Simulation summary

compound & symmetry & system & theory & remark & result & experiment \\
\hline
BaAu₃Ga₄ & P4/mmm, no. 123 & - & DFT-PBE & - & formation energy per atom -0.47 eV per atom & - \\
Ga₃PAs₂ & Cm, no. 8 & - & DFT-PBEsol & - & atomic volume 21.8 Å³/atom & - \\
K₂NiO₂ & I4/mmm, no. 139 & -2% isotropic strain within the (001) plane & DFT-PBEsol & - & ε⊥ (normal to the (001) plane) 1.015 % & - \\
nevskite (BiSe) & - & -2.4% isotropic strain within the (0001) plane & PBE+D3(BJ) & - & E(ε) − E(0) 7.985 meV per atom; average in-plane stress (σxx + σyy)/2 (tensile > 0) -1.738 GPa & - \\
TaTi₃Si₄ & Pmmm, no. 47 & with the lattice vectors of ZrTi₃Si₄ & DFT-PBEsol & - & calculated electronic band gap 0.00 eV & - \\
Co₃NiSi₈ & Cmmm, no. 65 & +1% isotropic strain within the (010) plane & DFT-PBE & - & D(E) averaged from about 0.4 eV below to about 0.4 eV above EF 0.274 states/eV per atom; E(ε) − E(0) 1.618 meV per atom; average in-plane stress (σxx + σyy)/2 (tensile > 0) 1.998 GPa & - \\
NiSe & F4̄3m, no. 216 & - & AM05 & - & D(E) averaged from about 0.2 eV below to about 0.2 eV above EF 1.028 states/eV per atom; mean magnitude of the group velocity on the Fermi surface 5.187 10⁵ m/s & - \\
rock-salt ZnS & Fm-3m & - & PBE+D3(BJ) & doubtful: it includes the strain energy of another functional's geometry & E − E(P3m1) 249.1 meV per atom & - \\
Ga₂AlAs₃ & P3m1, no. 156 & -1% [112̄0] uniaxial strain & DFT-PBEsol & - & atomic volume 22.9 Å³/atom & - \\
Ni & Fm-3m & spins alternating (001) planes & DFT (LDA) & doubtful: the average over energy may be far from the value at the Fermi level itself, and can even change the other way & D(E) averaged from about 0.4 eV below to about 0.4 eV above EF 2.121 states/eV per atom & - \\
wurtzite-derived MgGeN₂ & - & - & r²SCAN+D3(BJ) & - & calculated smallest direct gap 3.348 eV & MgGeN2 (Pna21): band gap = 4.28 eV (film, optical transmittance) \\
FeVO₄ & Cmcm, no. 63 & - & DFT-PBEsol & - & formation energy per atom -1.88 eV per atom & FeVO4 (P-1): formation enthalpy = -277.72 kcal/mol (298 K) \\
MnBi₂S₄ & - & two-dimensional crystal, in-plane εxx = εyy = +1% & WC & - & net magnetic moment μ 0.71 μ_B/atom & - \\
La₂FeAlO₆ & P4/mmm, no. 123 & - & DFT-PBE & - & net magnetic moment μ 0.23 μ_B/atom & - \\
ZrSSe & P3̄m1, no. 164 & - & optB88-vdW & - & elastic tensor component C33 38.70 GPa; elastic tensor component C44 9.35 GPa & - \\
CoRuGeSi & P4mm, no. 99 & - & DFT-PBE & - & formation energy per atom -0.19 eV per atom & - \\
hcp In & - & - & rev-vdW-DF2 & - & atomic volume 27.5 Å³/atom & In (I4/mmm): volume = 25.49 Å³/atom (diffraction) \\
CdI2 & R-3m & - & optB88-vdW & - & elastic tensor component C33 23.68 GPa; elastic tensor component C44 6.03 GPa; polycrystalline Poisson's ratio ν (Hill average) 0.290 & CdI2 (CdI2 type, P-3m1): Poisson's ratio = 0.305 (298 K, Hill average from single-crystal constants, Brillouin scattering) \\
Rb2PdF6 & Fm-3m & - & DFT-PBEsol & - & unit-cell edge length a 8.559 Å; ρ 4.146 g/cm³; mean nearest-neighbour distance 2.172 Å & a = 8.57 Å (cubic, X-ray powder diffraction) \\
HfMo₅N₆ & C2/m, no. 12 & - & DFT-PBEsol & - & ⟨d⟩ from the Hf site to its 6 NNs 2.199 Å & - \\
WMo3S5Se3 & Cm & - & r²SCAN+D3(BJ)-ATM & - & hole effective mass mh* harmonically averaged over directions 0.739 m_0 & - \\
chalcopyrite CuBS₂ & - & -1.2% isotropic strain within the (001) plane & DFT-PBEsol & - & atomic volume 13.6 Å³/atom & - \\
La₂ScAlO₆ & P4/mmm, no. 123 & - & DFT-r2SCAN & - & hole effective mass mh* harmonically averaged over directions 0.775 m_0 & - \\
Nd₄NiIn & F4̄3m, no. 216 & - & DFT-PBE & 4f levels left out & calculated band gap on the k-point mesh, which may exceed the true gap (0 if below 0.1 eV) 0.00 eV & - \\